At the PBE+U level, monoclinic MnVP2O8 (P21/m) shows a magnetic moment of 0.50 μB per atom.
At the PW91 level, trigonal intermetallic RuRhCo2 (P3m1) (biaxially strained by -1.5% in the (0001) plane) shows a magnetic moment of 0.75 μB per atom.
According to DFT (PBE), orthorhombic intermetallic Mn2Fe3Pt4Ni3 (Amm2) (under uniaxial strain of +3% in the [001] direction) has a magnetic moment of 1.61 μB per atom.
According to DFT (PBE), Mn2CoNi (Pmmm) (+2% biaxial strain in the (001) plane) has a magnetic moment of 0.00 μB per atom.
According to DFT (PBE), cubic intermetallic MnLi2Sn (Fm-3m) has a magnetic moment of 1.08 μB per atom.
According to PW91, tetragonal intermetallic CaMnBi2 (P4/nmm) ([110]–[001] shear strain: +4.5%) (remark: not the ground state) has a magnetic moment of 1.04 μB per atom.
According to r2SCAN meta-GGA, Ag5MnF8 (P-1) has a magnetic moment of 0.29 μB per atom.
According to RPBE, Fe3Ni2Co3Ga2 (P4mm) has a magnetic moment of 1.35 μB per atom.
At the DFT (PBEsol) level, rhombohedral MgMnSSe (R3m) (remark: not the ground state) shows a magnetic moment of 1.25 μB per atom.
At the DFT (PBE) level, tetragonal manganese gallium aluminum silicide Mn2GaAl2Si (P4mm) shows a magnetic moment of 0.63 μB per atom.
According to DFT (PBE), tetragonal chromium nitride CrN (I4/mmm) (biaxially strained by -2.4% in the (001) plane) has a magnetic moment of 0.00 μB per atom.
At the r2SCAN meta-GGA level, α-Fe (biaxially strained by -1.5% in the (001) plane) shows a magnetic moment of 2.60 μB per atom. In experiments on unstrained Fe (Im-3m), the saturation moment per atom is 2.22 μB (magnetization).
At the DFT (PBE) level, Lu5Mn6Co13 (R-3m) shows a magnetic moment of 0.99 μB per atom.
At the DFT (PBEsol) level, stannite-type Cu2FeSnSe4 (under uniaxial strain of -0.5% in the [110] direction) shows a magnetic moment of 0.45 μB per atom.
At the r2SCAN meta-GGA level, orthorhombic potassium manganese gallium fluoride KMnGaF6 (Imma) shows a magnetic moment of 0.00 μB per atom.
At the SCAN level, rhombohedral intermetallic NiFe (R-3m) shows a magnetic moment of 1.74 μB per atom. Experimentally, Fe0.5Ni0.5 (alloy, Fm-3m) has a saturation moment per atom of 1.65 μB (magnetisation).
According to DFT (PBE), orthorhombic manganese cobalt gold phosphide Mn2CoAuP2 (Pmn21) has a magnetic moment of 1.23 μB per atom.
At the DFT-LDA level, tetragonal intermetallic AgCo2Ni (P4mm) (at the lattice parameters of FeCo2Ni) shows a magnetic moment of 0.88 μB per atom.
According to r2SCAN meta-GGA, monoclinic potassium silver vanadium oxide KAgV2O6 (C2/c) has a magnetic moment of 0.00 μB per atom.
According to DFT (PBE), orthorhombic chromium titanium zirconium nitride CrTiZrN3 (Imm2) (under biaxial strain of +1% in the (001) plane, other dimensions fixed) has a magnetic moment of 0.37 μB per atom.
According to DFT (PBE), TaVSe5 (I4mm) has a magnetic moment of 0.12 μB per atom.
At the DFT-LDA level, tetragonal intermetallic MnFe2Al (I4/mmm) shows a magnetic moment of 0.00 μB per atom. In the lab, MnFe2Al (Fm-3m) shows a saturation moment per atom of 0.395 μB (magnetization).
At the DFT (PBE) level, Fe2Co2Pd3Ni (P2/m) (+0.8% biaxial strain in the (001) plane) shows a magnetic moment of 1.42 μB per atom.
According to DFT (PBE), tetragonal cobalt nickel silicide CoNi2Si2 (I4/mmm) (at 3 gigapascals) has a magnetic moment of 0.13 μB per atom.
According to DFT (PBEsol), orthorhombic vanadium ruthenium tantalum oxide VRu2TaO8 (Cmm2) (at the lattice parameters of VNb2TaO8) has a magnetic moment of 0.04 μB per atom.
According to DFT (PBEsol), CoCu2 (I4/mmm) (+2.4% shear strain between [001] and [100]) has a magnetic moment of 0.52 μB per atom.
At the LDA+U level, cubic osmium aluminum gallium oxide Os4AlGaO8 (F-43m) shows a magnetic moment of 0.15 μB per atom.
According to DFT (PBE), orthorhombic lithium iron nitride Li3FeN2 (Ibam) (at 12 gigapascals) has a magnetic moment of 0.11 μB per atom.
At the DFT (PBEsol) level, trigonal chromium nickel oxide CrNiO2 (P3m1) shows a magnetic moment of 1.12 μB per atom.
At the DFT (PBE) level, tetragonal strontium ruthenium titanium oxide Sr2RuTiO6 (I4/m) shows a magnetic moment of 0.19 μB per atom.
At the DFT (PBE) level, FeIrMn2 (Fm-3m) (+0.5% uniaxial strain along [001]) shows a magnetic moment of 1.76 μB per atom.
According to DFT (PBE), monoclinic tantalum molybdenum oxide TaMoO4 (P21/c) ([001]–[010] shear strain: +1.12%) has a magnetic moment of 0.49 μB per atom.